First-principles data

| compound | space group | system | functional | remark | result | experimental value |
|---|---|---|---|---|---|---|
| Fe2 K1 Rb1 Se4 | C2, #5 | antimony substitutional on selenium (SbSe) (5-fold site), substitution level 1/16 | B1WC | doubtful | theoretical largest spacing between adjacent energy levels near the Fermi level 0.928 eV | - |
| SnPtS3Se | C2/m | - | HSE06 | - | theoretical largest spacing between adjacent energy levels near the Fermi level 1.569 eV; theoretical highest occupied to lowest unoccupied eigenvalue gap 1.569 eV | - |
| β-magnesium molybdate | C2/m, #12 | tellurium substitutional on molybdenum (TeMo) (site 1 of 2), substitution level 1/4 | HSE06 | - | theoretical largest spacing between adjacent energy levels near the Fermi level 4.814 eV; theoretical highest occupied to lowest unoccupied eigenvalue gap 4.814 eV | MgMoO4 (C2/m): optical gap = 4.97 eV (the energy at which the edge's Urbach tails converge, from 100 to 500 K, by optical absorption, on a single crystal) |
| Al5 As5 In2 P2 | R3m, #160 | sulfur substitutional on arsenic (SAs) (site 1 of 5), substitution level 1/20 | r2SCAN | - | theoretical largest spacing between adjacent energy levels near the Fermi level 0.868 eV; theoretical highest occupied to lowest unoccupied eigenvalue gap 0.000 eV | - |
| SnGe2Si3N8 | Imm2 | - | MS2 | - | theoretical largest spacing between adjacent energy levels near the Fermi level 2.609 eV; theoretical highest occupied to lowest unoccupied eigenvalue gap 2.609 eV | - |
| KTlS3 | Cc | Se substituting for S (next to 2 S), 1 in 24 | HSE06 | - | theoretical largest spacing between adjacent energy levels near the Fermi level 1.769 eV; theoretical highest occupied to lowest unoccupied eigenvalue gap 1.769 eV | - |
| Hg3 Te8 Zn5 | Cm, #8 | neutral missing mercury atom (VHg) (site 2 of 2), 32-atom simulation cell | r2SCAN | - | theoretical largest spacing between adjacent energy levels near the Fermi level 0.815 eV; theoretical highest occupied to lowest unoccupied eigenvalue gap 0.000 eV | - |
| Cd4 Hg2 S3 Se3 | Pmm2, #25 | gold substitutional on cadmium (AuCd) (site 4 of 4), substitution level 1/8 | r2SCAN+D3(BJ)-ATM | - | theoretical largest spacing between adjacent energy levels near the Fermi level 0.273 eV; theoretical highest occupied to lowest unoccupied eigenvalue gap 0.000 eV | - |
| Cu2HgSiS4 | Pmn21 | Zn substituting for Hg, 1 in 4 | PBEsol+D3 | - | theoretical largest spacing between adjacent energy levels near the Fermi level 1.052 eV; theoretical highest occupied to lowest unoccupied eigenvalue gap 1.052 eV | - |
| cubic barium metastannate | Pm3̄m, #221 | neutral interstitial copper (Cuᵢ), 40-atom simulation cell | mBJ | - | theoretical largest spacing between adjacent energy levels near the Fermi level 0.948 eV; theoretical highest occupied to lowest unoccupied eigenvalue gap 0.000 eV | undoped BaSnO3 (cubic perovskite, Pm-3m): band gap = 2.95 eV (single crystal, optical transmission) |
| In1 O3 Sc1 | R3, #146 | fluorine substitutional on oxygen (FO) (site 2 of 2), substitution level 1/24 | HSE06 | doubtful: the cell isn't fully relaxed | theoretical largest spacing between adjacent energy levels near the Fermi level 3.737 eV; theoretical highest occupied to lowest unoccupied eigenvalue gap 0.000 eV | - |
| Mg3 Pb5 S7 Se1 | Cm, #8 | tellurium substitutional on sulfur (TeS) (site 7 of 7), substitution level 1/21 | HSE03 | - | theoretical largest spacing between adjacent energy levels near the Fermi level 0.275 eV; theoretical highest occupied to lowest unoccupied eigenvalue gap 0.275 eV | - |
| Bi1 F5 Ni1 | C2/c, #15 | oxygen substitutional on fluorine (OF) (site 1 of 3), substitution level 1/20 | DD-r2SCANH | not the ground state; doubtful | theoretical largest spacing between adjacent energy levels near the Fermi level 4.408 eV | - |
| S2 Sn1 Sr1 | Cm, #8 | - | PBEsol | - | theoretical largest spacing between adjacent energy levels near the Fermi level 0.243 eV; theoretical highest occupied to lowest unoccupied eigenvalue gap 0.243 eV | - |
| zinc-blende ZnSe | - | - | HSE06 | - | theoretical largest spacing between adjacent energy levels near the Fermi level 2.430 eV; theoretical highest occupied to lowest unoccupied eigenvalue gap 2.430 eV | band gap = 2.7 eV (p-type) |
| As1 Ga3 Sb2 | Pmm2, #25 | - | HSE12s | - | theoretical largest spacing between adjacent energy levels near the Fermi level 0.651 eV; theoretical highest occupied to lowest unoccupied eigenvalue gap 0.651 eV | - |